{"compound": "orthorhombic Y₆NiZnSn", "space_group": "Immm, #71", "method": "DFT (r2SCAN)", "density [g/cm³]": 5.37, "energy above competing phases [meV/atom]": 32, "cohesive energy [eV/atom]": 4.19, "states at Fermi level [per eV per atom]": 0.63}
{"compound": "orthorhombic Ba(ClO₄)₂", "space_group": "Fddd, #70", "method": "r2SCAN+rVV10", "formation energy [eV per atom]": -0.82, "measured": "Ba(ClO4)2 (phase not stated): formation enthalpy -806.8 kJ/mol (298.15 K)"}
{"compound": "Ba(BF4)2", "space_group": "C2/m", "method": "r2SCAN+rVV10", "volume [Å³ per atom]": 12.3, "measured": "volume 12.61 Å³/atom (200 K, diffraction)"}
{"compound": "tetragonal KCoF₃", "space_group": "P4/mmm, #123", "method": "DFT (PBE)", "density [g/cm³]": 3.71, "energy above competing phases [meV/atom]": 23, "cohesive energy [eV/atom]": 4.05, "measured": "KCoF3 (cubic perovskite, Pm-3m): density 3.821 g/cm³ (298 K, X-ray density)"}
{"compound": "cubic HfIr₂Cu", "space_group": "Fm-3m, #225", "method": "DFT (r2SCAN)", "volume [Å³ per atom]": 15.2}
{"compound": "MgNiF6", "space_group": "R-3", "system": "compare: mixture", "method": "RPBE against the same mixture", "energy in RPBE above the mixture of its competing phases [meV per atom]": -80}
{"compound": "YNi5", "space_group": "P6/mmm", "method": "DFT (r2SCAN)", "magnetic moment [μB per atom]": 0.31}
{"compound": "CdCl2-type CdBr₂", "method": "HSE06+D3", "magnetic moment [μB per atom]": 0.00}
{"compound": "Ag2TiBr6", "space_group": "P-31m", "method": "r2SCAN+rVV10", "density [g/cm³]": 4.95, "energy above competing phases [meV/atom]": 33, "cohesive energy [eV/atom]": 3.12}
{"compound": "Cs2GeF6", "space_group": "Fm-3m", "method": "hybrid DFT (HSE06)", "calculated least direct gap [eV]": 8.62, "density [g/cm³]": 3.95, "energy above competing phases [meV/atom]": -68, "measured": "density 4.1 g/cm³ (I1_1)"}
{"compound": "orthorhombic TaIr₂", "space_group": "Cmcm, #63", "method": "DFT (r2SCAN)", "formation energy [eV per atom]": -0.54}
{"compound": "Sr2NiMnO6", "space_group": "R-3m", "method": "DFT (r2SCAN)", "density [g/cm³]": 5.60, "energy above competing phases [meV/atom]": 54, "cohesive energy [eV/atom]": 5.09}
{"compound": "tetragonal HfTi₂Mo₂", "space_group": "I4/mmm, #139", "method": "DFT (PBE)", "shear modulus [GPa]": 28, "Young's modulus [GPa]": 78}
{"compound": "HfVF6", "space_group": "R-3", "method": "r2SCAN+U", "shear modulus [GPa]": 17, "Young's modulus [GPa]": 28}
{"compound": "cubic LiRh₂As", "space_group": "Fm-3m, #225", "method": "DFT (r2SCAN)", "magnetic moment [μB per atom]": 0.00}
{"compound": "tetragonal Na₄HgCd₂Zn", "space_group": "P-4m2, #115", "system": "no spin", "method": "DFT (r2SCAN)", "volume [Å³ per atom]": 22.7}
{"compound": "orthorhombic KFeI₄", "space_group": "I222, #23", "method": "r2SCAN+rVV10", "volume [Å³ per atom]": 42.8}
{"compound": "tetragonal CsCdTl₃", "space_group": "P4/nmm, #129", "method": "DFT (r2SCAN)", "density [g/cm³]": 8.07, "energy above competing phases [meV/atom]": 39, "cohesive energy [eV/atom]": 1.70, "states at Fermi level [per eV per atom]": 0.57}
{"compound": "trigonal MgMn₂As₂", "space_group": "P-3m1, #164", "method": "DFT (r2SCAN)", "calculated least direct gap [eV]": 1.16}
{"compound": "rhombohedral Cs₃Mo₂F₉", "space_group": "R3m, #160", "method": "DFT (PBE)", "volume [Å³ per atom]": 20.8}
{"compound": "tetragonal ScOsGaAl", "space_group": "P4/nmm, #129", "method": "DFT (r2SCAN)", "density [g/cm³]": 9.02, "cohesive energy [eV/atom]": 5.14, "states at Fermi level [per eV per atom]": 0.30}
{"compound": "monoclinic PbSnS₂", "space_group": "Cm, #8", "method": "hybrid DFT (HSE06)", "calculated band gap [eV]": 1.34, "measured": "PbSnS2 (Pnma): optical gap 1.05 eV"}
{"compound": "NaNb2O4", "space_group": "P-6m2", "method": "DFT (r2SCAN)", "volume [Å³ per atom]": 12.9}
{"compound": "monoclinic Ni₄GeSi", "space_group": "P2₁/m, #11", "system": "no spin", "method": "DFT (r2SCAN)", "volume [Å³ per atom]": 11.1}
{"compound": "cubic VMnFeSi", "space_group": "F-43m, #216", "method": "hybrid DFT (HSE06)", "calculated least direct gap [eV]": 1.12}
{"compound": "rhombohedral Ba₂NiTeO₆", "space_group": "R-3m, #166", "method": "r2SCAN+U", "formation energy [eV per atom]": -2.20}
{"compound": "hexagonal CsZr₂AsTe₂", "space_group": "P6₃/mmc, #194", "system": "no spin", "method": "DFT (r2SCAN)", "volume [Å³ per atom]": 29.2}
{"compound": "cubic Tl₂TcBr₆", "space_group": "Fm-3m, #225", "method": "DFT (r2SCAN)", "magnetic moment [μB per atom]": 0.00}
{"compound": "tetragonal LiAlSe₂", "space_group": "I-42d, #122", "method": "DFT (r2SCAN)", "volume [Å³ per atom]": 23.2}
{"compound": "tetragonal FeF₄", "space_group": "I4/m, #87", "method": "r2SCAN+U+rVV10", "calculated band gap [eV]": 0.79}
{"compound": "hexagonal LaYAu₂Ge₂", "space_group": "P-6m2, #187", "method": "DFT (r2SCAN)", "density [g/cm³]": 9.47, "energy above competing phases [meV/atom]": 6, "cohesive energy [eV/atom]": 4.72, "states at Fermi level [per eV per atom]": 0.45}
{"compound": "cubic La₃Cu₃Bi₄", "space_group": "I-43d, #220", "method": "r2SCAN+rVV10", "magnetic moment [μB per atom]": 0.00}